DFT results

GeCrTe3 (R-3), sheet, 1 layer by HSE06 → calculated bandgap energy 0.99 eV; vs experimental value: bulk GeCrTe3 (R-3): band gap 0.6 eV (indirect, approximate)
monoclinic WSeS (C2/m), sheet, 4 layers by HSE06@PBE → calculated bandgap energy 1.59 eV; vs experimental value: WSeS (P3m1): optical gap 1.9 eV (film, 1 layer, 0 K, photoluminescence)